First-principles data

With DFT-PBE, we obtain for ordered Sn₀.₂₅Si₀.₇₅ in P-4m2, No. 115 a unit-cell parameter a of 4.061 Å, a lattice parameter c of 5.790 Å, a mass density of 3.530 g/cc, an average nearest-neighbour interatomic distance of 2.454 Å, a shortest Sn–neighbor distance in the first coordination shell of 2.581 Å and a distance from Sn to its farthest first-shell neighbor of 2.581 Å.

When unstrained LiC (Immm) is measured, the volume is 11.99 Å³/atom (diffraction). With DFT-PBE, we obtain for LiC in Immm, No. 71 (-0.75% equibiaxial strain in (100)) a V/N of 11.6 A^3/atom.

Experiment gives Ba2LaRuO6 (P-1) an ordered moment of 1.96 μB (powder, for Ru, neutron diffraction). With DFT (LDA), we obtain for Ba₂LaRuO₆ in R-3, No. 148 a maximum local spin moment of 1.866 μ_B.

With DFT-PBEsol, we obtain for ordered In₀.₅Al₁.₅O₃ in R3, No. 146 (+2.4% equibiaxial strain in (0001)) an avg. in-plane stress (+ = tension) of 11.09 GPa.

With DFT-PBEsol, we obtain for Ru₂WVO₈ in Cmmm, No. 65 (using the Hf₂WVO₈ cell parameters) (remark: doubtful) a calculated bandgap energy of 0.00 eV.

Calculations on Al₂NP in R3m, No. 160 with DFT-PBE yield a V/N of 15.3 A^3/atom.

Calculations on ordered In₀.₅Ga₀.₅As in Cm, No. 8 (uniaxially strained by -0.8% along [010]) with DFT-PBEsol yield an E_strained − E_unstrained of 0.523 meV per atom and an axial stress under uniaxial loading (tensile positive) of -0.713 GPa.

With DFT-PBEsol, we obtain for ZrS₂ in Pca2₁, No. 29 a V/N of 19.4 A^3/atom.

Calculations on ordered Ge₀.₇₅Si₀.₂₅ in P3m1, No. 156 (-1.5% equibiaxial strain in (0001)) with B3PW91 yield a calculated Eg^dir of 1.483 eV.

Calculations on LaRu4P12 in Im-3 (-2.4% biaxial strain in the (111) plane, other dimensions held) with DFT (r2SCAN) yield an average nearest-neighbour interatomic distance of 2.310 Å, a shortest P–neighbor distance in the first coordination shell of 2.243 Å and a distance from P to its farthest first-shell neighbor of 2.341 Å.

Calculations on a sheet of W2Se3Te with DFT-PBE yield a CBM effective mass of 0.40 mₑ.

With DFT-PBE, we obtain for NaTlZn2H6 in P4/mmm (at 5 GPa) a D(E) averaged from about 0.2 eV below to about 0.2 eV above EF of 0.071 states/eV per atom.

Calculations on ordered Al₀.₅In₁.₅O₃ in R3, No. 146 (-3% equibiaxial strain in (10-10)) with PET-OMAD-S (machine-learned potential) yield a V/N of 11.2 A^3/atom.

Calculations on Nb₄C₃Hf in P6₃/mmc, No. 194 (+3% equibiaxial strain in (0001)) with DFT (LDA) yield a D(E) averaged from about 0.4 eV below to about 0.4 eV above EF of 0.640 states/eV per atom.

Calculations on Li₂Co₃BiO₈ in R-3m, No. 166 with PBE+U yield a unit-cell parameter a of 5.786 Å and a lattice parameter c of 15.22 Å.

Calculations on PbZnTe₂ in P-4m2, No. 115 with DFT-PBE (remark: doubtful: the cell is unstable against strain in DFT) yield an elastic tensor component C11 of 40.87 GPa, an elastic tensor component C12 of 18.68 GPa, an elastic tensor component C13 of 28.93 GPa, an elastic tensor component C33 of 52.82 GPa and an elastic tensor component C44 of -11.78 GPa.

With DFT-PBEsol, we obtain for Pb₂ZrSnO₆ in Amm2, No. 38 (+2% equibiaxial strain in (001)) (remark: doubtful) a harmonic average of the effective mass of holes over crystal directions of 1.661 mₑ and an E_strained − E_unstrained of 8.010 meV per atom.

Calculations on CuAu-ordered In₀.₅Ga₀.₅Sb (uniaxially strained by -0.8% along [100]) with DFT-PBEsol (remark: without LO-TO splitting) yield an ω_max(Γ) of 204 cm^-1.

With DFT-PBEsol, we obtain for NiHg in Pm-3m, No. 221 a D(E) averaged from about 0.2 eV below to about 0.2 eV above EF of 0.606 states/eV per atom and a Fermi-surface average of vF of 5.285 10⁵ m/s.

Calculations on Mn6IrPd in P-6m2 with MACE-MPA-0 (machine-learned potential) yield a compression modulus of 56 GPa.

With DFT-PBEsol, we obtain for TaNbAsP in Cm (-0.75% uniaxial strain along [010]) a unit-cell parameter a of 11.96 Å, a lattice parameter b of 3.338 Å, a lattice parameter c of 10.19 Å, a mass density of 9.695 g/cc, an average nearest-neighbour interatomic distance of 2.533 Å and a shortest Ta–neighbor distance in the first coordination shell of 2.503 Å.

With HSE06@PBE, we obtain for ordered Mg₀.₃₇₅Zn₀.₆₂₅O in P3m1, No. 156 (uniaxially strained by +2% along [1-100]) a calculated bandgap energy of 2.87 eV.

With DFT (r2SCAN), we obtain for ZrSe2 in Fm-3m (remark: doubtful) a D(E) averaged from about 0.2 eV below to about 0.2 eV above EF of 0.264 states/eV per atom.

With DFT (r2SCAN), we obtain for ordered InGa₀.₅Al₀.₅Se₃ in P-6m2, No. 187 a softest optical mode frequency at q = 0 (negative if unstable) of -115.8 cm^-1.

In the lab, LaScO3 (Pnma) shows a band gap of 6.0 eV (onset of optical conductivity). Calculations on LaScO₃ in P3m1, No. 156 with hybrid DFT (HSE06) yield a calculated Eg^dir of 5.297 eV.

Calculations on PbZnSSe in P4/mmm, No. 123 with DFT-PBE yield a D(E) averaged from about 0.2 eV below to about 0.2 eV above EF of 0.220 states/eV per atom and a Fermi-surface average of vF of 6.835 10⁵ m/s.

With DFT-PBEsol, we obtain for Ge3Si3N8 in Pm a harmonic average of the effective mass of holes over crystal directions of 1.215 mₑ.

With DFT-PBEsol, we obtain for ordered Ga₀.₆₂₅Al₀.₃₇₅N in Cm, No. 8 (uniaxially strained by -2% along [001]) a distance from Ga to its farthest first-shell neighbor of 1.958 Å and an average lateral strain of 0.574 %.

Calculations on ordered InP₀.₅Sb₀.₅ in P3m1, No. 156 (-1% equibiaxial strain in (0001)) with DFT (LDA) yield a D(E) averaged from about 0.2 eV below to about 0.2 eV above EF of 0.054 states/eV per atom, an E_strained − E_unstrained of 2.084 meV per atom and an avg. in-plane stress (+ = tension) of -1.162 GPa.

With optB88-vdW, we obtain for TiCoCl6 in R3 a net magnetization of 0.38 Bohr magnetons per atom.

Calculations on LiInO2 in P-6m2 with DFT-PBE yield a V/N of 12.7 A^3/atom.

With DFT (r2SCAN), we obtain for In₄B₄As₃Sb₅ in Pmm2, No. 25 (uniaxially strained by -1.5% along [100]) a D(E) averaged from about 0.4 eV below to about 0.4 eV above EF of 0.157 states/eV per atom, an E_strained − E_unstrained of 1.286 meV per atom and an axial stress under uniaxial loading (tensile positive) of -1.032 GPa.